First-principles data

Calculations on Cu2P (P4/nmm, tetragonal) with PET-MAD-S 1.6 (machine-learned potential) yield an elastic stiffness c44 of 34.88 GPa, a Voigt-Reuss-Hill Poisson ratio ν_VRH of 0.369, a vL (polycrystal) of 5.154 km/s, a polycrystalline transverse sound velocity of 2.352 km/s and a θD^el of 338.2 K.
Calculations on vanadium substituting for W in Rh2WO6 (P4_2/mnm, tetragonal) (1 out of 4) with DFT (r2SCAN) yield a D(E) averaged from about 0.4 eV below to about 0.4 eV above EF of 0.292 states/eV per atom.
Calculations on Na2ZnO2 (P2_1/c, monoclinic) with DFT (r2SCAN) yield a lattice parameter a of 7.687 angstrom, a unit-cell edge length b of 5.951 angstrom and a unit cell dimension c of 5.675 angstrom.
Calculations on a (100) film of Ce2Pd2Cd (ca. 12 Å thick, outermost cerium exchanged for lanthanum) with BEEF-vdW yield a computed VBM–CBM gap of 0.00 eV.
Calculations on LaCu2Au (Cmcm) with PET-OMat-S (machine-learned potential) yield a mean atomic volume of 20.4 Å^3/atom.
With hybrid DFT (HSE06), we obtain for Sr substituting for Mo in D019 MoIr3 (1 out of 6) a D(E) averaged from about 0.4 eV below to about 0.4 eV above EF of 0.411 states/eV per atom.
Calculations on Pt substituting for Pd (site 1 of 7) in Mo3Pd13 (Amm2) (1 in 26) with DFT (r2SCAN) yield a substitution energy of -0.25 eV.
Calculations on Mn substituting for Si in tetragonal SiS2 (1 out of 8) with DFT (PBEsol) yield a total spin moment per cell of 3 μB and a maximum local spin moment of 2.613 μB.
With LC-ωPBE, we obtain for Nb3VO10 (P1, triclinic) (remark: doubtful: it includes the strain energy of another functional's geometry) a ΔH_mix relative to Nb2O5 (C2/m) and V2O5 (C2/m) of 29.16 meV atom⁻¹.
With DFT (r2SCAN), we obtain for a neutral Sb vacancy (site 4 of 4) in Ga7PAs2Sb4 (Imm2) (28-atom cell) a mean radial displacement of the defect's first coordination shell (positive outward) of -0.312 angstrom and a maximum displacement of a host atom from its unrelaxed position of 1.204 angstrom.
Calculations on HfRuPdGa(100) (I-4m2, tetragonal) (6.3 Å thin film) with optB88-vdW yield an electron work function of 4.46 eV.
Calculations on a neutral Hf interstitial in HfZrSSe3 (P2/m) (24-atom cell, from the pure elements) with PET-OMat-S+D3(BJ) (machine-learned potential) yield a ΔEf of -1.72 eV.
With hybrid DFT (HSE06), we obtain for NiPt7Sn8 (P-3m1, trigonal) (remark: doubtful: it includes the strain energy of another functional's geometry) a ΔEf of -0.66 eV per atom.
With DFT (PBEsol), we obtain for Ga substituting for Zn in Y2ZnAl (Fm-3m, cubic) (1 out of 8) a substitution energy of -0.57 eV.
With DFT (PBEsol), we obtain for Sr substituting for Co (site 3 of 3) in Co3TeO6 (R3) (1 in 12) (remark: not the ground state) a lattice parameter a of 5.221 angstrom, a unit cell dimension c of 13.71 angstrom, a mean distance between the dopant and its 6 nearest neighbours of 2.451 angstrom and a relative change in volume per atom of 3.058 %.
With PET-MAD-S 1.6 (machine-learned potential), we obtain for a neutral P-on-Sb antisite (site 3 of 4) in InGa4PSb4 (R3m, rhombohedral) (pure-element reservoirs, 30-atom supercell) a ΔEf of -0.18 eV.
Calculations on Hf2Fe7 (C2/m, monoclinic) with DFT (PBEsol) yield a D(E) averaged from about 0.4 eV below to about 0.4 eV above EF of 1.054 states/eV per atom, a spin polarization around the Fermi energy of -19.25 % and a maximum local spin moment of 2.115 μB.
Calculations on Pb substituting for Bi in Ni2In2Bi (P3m1, trigonal) (1 out of 6) with DFT (PBEsol) yield a substitution energy of -0.06 eV.
Calculations on a sheet of ZrTiSe2Te2 with BEEF-vdW yield a computed HOMO-LUMO gap of 0.000 eV.
With HISS, we obtain for a sheet of VOF3 (P21/c) (1 layer) an electron affinity (EA) of 5.64 eV.
Calculations on Li2TlAsS4 (I-42m) with DFT (PBEsol) yield a lattice parameter a of 6.590 angstrom, a unit cell dimension c of 7.978 angstrom, a density of 4.039 g cm⁻³, a nearest-neighbor distance averaged over all atoms of 2.381 angstrom and an average distance between each S atom and its closest neighbour of 2.187 angstrom.
Calculations on BaMoO4 (P2_1/m, monoclinic) with DFT (r2SCAN) yield a mean atomic volume of 17.3 Å^3/atom. As measured, BaMoO4 (I41/a) has a volume of 16.67 Å³/atom (298 K, diffraction).
Calculations on Rb2NaMnH6(11-20) (P-3m1, trigonal) (5.9 Å thin film) with DFT (PBEsol) yield an electron work function of 1.72 eV.
With DFT-LDA, we obtain for a sheet of SbAt3 (R-3, rhombohedral) (3-layer stack) a computed VBM–CBM gap of 1.41 eV.
Calculations on Zn substituting for Ag in alpha′-Ag3In (Pm-3m) (1 in 24) with hybrid DFT (HSE06) (remark: doubtful) yield a D(E) averaged from about 0.4 eV below to about 0.4 eV above EF of 0.274 states/eV per atom.
With optB88-vdW, we obtain for Se substituting for Br in HfVBr6 (P-31m, trigonal) (1 out of 18) a total spin moment per cell of 8 μB and a maximum local spin moment of 2.554 μB.
Calculations on LaNi2SbN (Cmcm) with DFT (r2SCAN) yield a K0 of 127 GPa.
Calculations on In2Se5 (I4/m) with DFT (r2SCAN) yield a directional harmonic mean hole mass ⟨1/mh*⟩⁻¹ of 0.699 m₀.
With DFT (r2SCAN), we obtain for Rh substituting for In in PdIn (Pm-3m) (6.25% Rh) a D(E) averaged from about 0.4 eV below to about 0.4 eV above EF of 0.335 states/eV per atom.
Calculations on a neutral O interstitial in Y2ZnMnO6 (C2/m, monoclinic) (supercell size: 40 atoms) with PBEsol+SOC yield a total spin moment per cell of 14 μB, a maximum local spin moment of 2.688 μB and a max. abs. orbital moment on a single atom of 0.021 μB.
With PBEsol+D3(BJ), we obtain for Ba4Zn2In(10-11) (R-3m, rhombohedral) (9.8 Å thin film) (remark: doubtful: it includes the strain energy of another functional's geometry) a specific surface energy of 0.49 J/m².
With DFT (r2SCAN), we obtain for a neutral O vacancy in LaZnSbO (R-3m, rhombohedral) (pure-element reservoirs, 32-atom supercell) a ΔEf of 6.40 eV.